Computed values

Task: estimate the MACE-MPA-0 (machine-learned potential) result for SrS [P63/mmc].
Answer: V/N 27.9 Å3/atom
Measurements on SrS (Fm-3m) find a volume of 27.14 Å³/atom (diffraction).

Q: What does PET-OMAD-S (machine-learned potential) give for CaLa₂CSn [Cmmm, No. 65]?
A: The V/N is 26.4 Å3/atom.

Task: estimate the r2SCAN meta-GGA result for RhNiSiGe₃ [Cm, No. 8].
Answer: V/N 15.6 Å3/atom

Q: What does PET-OMat-S (machine-learned potential) give for Fe₂P [Pnma, No. 62]?
A: The V/N is 11.0 Å3/atom.
Experimentally, Fe2P (P-62m) has a volume of 10.77 Å³/atom (diffraction).

Q: What does HSE06 hybrid DFT give for Mg₃Y₂Cu₂ [Cmmm, No. 65] (remark: doubtful: it relaxed to a cell whose proportions differ from the given one's by over 8%)?
A: The V/N is 22.5 Å3/atom.

Q: What does vdW-DF-C09 give for Cs₂CaZn₂Se₄ [C2/m, No. 12]?
A: The V/N is 27.9 Å3/atom.

Task: estimate the DFT (PBEsol) result for VFe₃ [Fmmm, No. 69] (remark: doubtful).
Answer: V/N 11.3 Å3/atom

Task: estimate the DFT (PBEsol) result for Sr₂In₃Bi₂ [C2/m, No. 12].
Answer: V/N 31.1 Å3/atom

Q: What does rev-vdW-DF2 give for Hf2PtSe4Te2 [Cm]?
A: The V/N is 25.3 Å3/atom.

Task: estimate the r2SCAN meta-GGA result for LaNiCu₂ [P1̄, No. 2].
Answer: V/N 17.0 Å3/atom

Task: estimate the PET-OMat-S (machine-learned potential) result for AuAg₄In [Cmmm, No. 65].
Answer: V/N 18.5 Å3/atom

Q: What does HSE06 hybrid DFT give for cotunnite HfO2 [Pnma]?
A: The V/N is 9.9 Å3/atom.
When HfO2 (P21/c) is measured, the volume is 11.53 Å³/atom (diffraction).